Simulation summary

Ti4InAlN2 (P-6m2) | PET-OMAD-S (machine-learned potential) | formation energy per atom -1.27 eV/atom
fluorite-type BaCl2, +1.5% uniaxial strain along [001], other dimensions held | DFT (LDA) | hole conductivity effective mass (directional harmonic mean) 1.051 mₑ | energy difference ΔE with respect to the unstrained lattice 1.104 meV atom⁻¹ | applied uniaxial stress (σ > 0 for tension) 0.893 GPa
cubic Ni5Hf (F-43m), +3% uniaxial strain along [110] | DFT (PBE) | DOS near E_F (about ±0.2 eV) 1.150 states/eV per atom | energy difference ΔE with respect to the unstrained lattice 7.499 meV atom⁻¹ | applied uniaxial stress (σ > 0 for tension) 6.390 GPa
monoclinic ZrHfS4 (C2/m), C2/m order with 67% unlike pairs | r2SCAN+D3(BJ) | energy measured from that of the C2/m ordering with an unlike-pair fraction of 33% 0.359 meV atom⁻¹
rhombohedral BiCuTe2 (R3m), at 3 GPa | LAK | DOS near E_F (about ±0.2 eV) 0.294 states/eV per atom | ⟨v_F⟩ 4.278 10⁵ m/s
cubic CoNaCs2F6 (Fm-3m) | DFT (PBE) | DOS near E_F (about ±0.2 eV) 0.757 states/eV per atom | spin polarization near the Fermi level -100 % | highest spin magnetic moment among all atomic sites 3.008 μ_B
NbZr3N4 (Cmmm) | RPBE | calculated E_g 0.00 eV
HfWO5 (I4mm) | DFT (PBEsol) (remark: without LO-TO splitting) | maximum zone-center phonon frequency (no LO-TO splitting) 1025 cm^-1
Ni4GeSi3 (P21) | GFN1-xTB (tight binding) (remark: doubtful: it relaxed to a cell whose proportions differ from the given one's by over 8%) | atomic volume 13.8 Å³ per atom
orthorhombic PbTiSr2O6 (Amm2) | MACE-MPA-0 (machine-learned potential) | atomic volume 14.5 Å³ per atom
zincblende InP (F-43m) | DFT (PBE) | Poisson's ratio (Hill) 0.276 | empirically predicted hardness H_V 4.731 GPa | speed of sound (longitudinal, polycrystalline) 4.702 km s⁻¹ | polycrystalline shear wave velocity 2.616 km s⁻¹ | Debye characteristic temperature from elastic data 291.1 K [measured: Poisson's ratio = 0.36, Knoop hardness = 430 kgf/mm² (cubic), longitudinal speed of sound = 5.13 km/s, transverse speed of sound = 3.103 km/s (zincblende, 300 K, one of two shear modes), Debye temperature = 422 K (300 K, calorimetric)]
Mg10TlCd (C2) | PET-MAD-S 1.6 (machine-learned potential) | polycrystalline shear modulus in the Voigt-Reuss-Hill approximation 18.43 GPa | aggregate Young's modulus Y (VRH) 47.86 GPa | Poisson's ratio (Hill) 0.299 | speed of sound (longitudinal, polycrystalline) 4.309 km s⁻¹ | polycrystalline shear wave velocity 2.309 km s⁻¹ | Debye characteristic temperature from elastic data 272.3 K
hexagonal TaGeC2 (P63mc) | DFT (PBE) | formation energy per atom 0.36 eV/atom
orthorhombic TiZrSi4 (Amm2), -1.2% biaxial strain in the (100) plane | MACE-MPA-0 (machine-learned potential) | energy difference ΔE with respect to the unstrained lattice 3.574 meV atom⁻¹ | direction-averaged in-plane stress σ_ip (positive for tension) -3.143 GPa
BaSrHf2O6 (R3m), on the lattice of BaSrTi2O6 | HSEsol | calculated E_g 5.24 eV
W3S5Se, sheet, +2.25% uniaxial strain along a shortest lattice vector, other dimensions held | Stillinger-Weber (force field) | energy difference ΔE with respect to the unstrained lattice 5.595 meV atom⁻¹ | in-plane uniaxial stress (+ tensile, − compressive) 2.718 N/m
TaVS5 (I4mm), at 3 GPa | DFT (LDA) | DOS near E_F (about ±0.2 eV) 0.540 states/eV per atom
cubic SnSi2 (Fm-3m) | LAK | DOS near E_F (about ±0.2 eV) 0.490 states/eV per atom | ⟨v_F⟩ 12.78 10⁵ m/s | energy relative to the P-3m1 phase 844.9 meV atom⁻¹
rocksalt BaS | PBEsol+D3 | calculated E_g (direct) 2.331 eV [measured: smallest direct gap = 3.94 eV (NaCl structure, 2 K, at X)]
InScO3 (R3c) | DFT (PBEsol) | electron effective mass 0.39 mₑ
rhombohedral Zn2STe (R3m) | DFT (r2SCAN) | calculated E_g (direct) 0.784 eV
tetragonal Al2AsSb (P-4m2), +3% biaxial strain in the (001) plane | DFT (PBEsol) | atomic volume 26.6 Å³ per atom
NbPtSe4 (P2/m) | DFT (PBE) | DOS near E_F (about ±0.2 eV) 0.618 states/eV per atom
Hg4ZnS5 (R3m), -1.6% biaxial strain in the (10-10) plane | PBE+D3 | energy difference ΔE with respect to the unstrained lattice 2.522 meV atom⁻¹ | direction-averaged in-plane stress σ_ip (positive for tension) -1.007 GPa
monoclinic Ge3SiO8 (C2/m) | hybrid DFT (HSE06) | calculated E_g (direct) 3.800 eV
RbI, sheet | DFT (LDA) | VBM depth below vacuum 5.63 eV
RuCuAl4 (P4/mmm), +1.5% biaxial strain in the (110) plane | SCAN | DOS near E_F (about ±0.2 eV) 0.338 states/eV per atom
rhombohedral NdOF, -3% biaxial strain in the (0001) plane | CHGNet 0.3.0 (machine-learned potential) | atomic volume 14.8 Å³ per atom [measured: unstrained NdOF (R-3m): volume = 14.74 Å³/atom (diffraction)]
hexagonal ReMo3S8 (P-6m2), at 3 GPa | r2SCAN+D3(BJ)-ATM | atomic volume 17.1 Å³ per atom
β-PbF2, +3% biaxial strain in the (111) plane | PET-OMAD-S (machine-learned potential) | atomic volume 17.5 Å³ per atom [measured: unstrained PbF2 (Fm-3m): volume = 17.46 Å³/atom (diffraction)]
tetragonal VInBa2O6 (P4/mmm) | DFT (PBE) | formation energy per atom -2.32 eV/atom
hexagonal Ge2Sb2Te5 (P-3m1), -2% uniaxial strain along [11-20] | rev-vdW-DF2 | atomic volume 29.9 Å³ per atom